Within r²SCAN, anti-K2NiF4-type Bi₂Ca₄O is found to have a volume of 26.4 Å³ per atom.
Within r2SCAN+rVV10, the Th-Sn compound Th₅Sn₃ (P6₃/mcm) is found to have a volume of 30.9 Å³ per atom. Experimentally, it has a volume of 30.53 Å³/atom (diffraction).
Within LDA, strontium silver scandium oxide (Sr₂AgScO₄) (P4/mmm) is found to have a volume of 15.9 Å³ per atom.
the Sr-Ni-Zn compound Sr₃Ni₄Zn₄ (I4̄3m) was studied in r²SCAN, where its volume equals 19.4 Å³ per atom.
AlCa₂ClO₃ (P4/nmm) was studied in PBE0, where its volume equals 14.3 Å³ per atom.
Within r2SCAN+rVV10, ordered Mg₀.₄Cd₀.₂Zn₀.₄Te (I4̄m2) is found to have a volume of 31.5 Å³ per atom.
the Ac-Rh-Ga compound AcRh₂Ga₂ (P4/nmm) was studied in r²SCAN, where its volume equals 19.6 Å³ per atom.
sulvanite-type Cu₃TaTe₄ was studied in r2SCAN+rVV10, where its volume equals 25.7 Å³ per atom.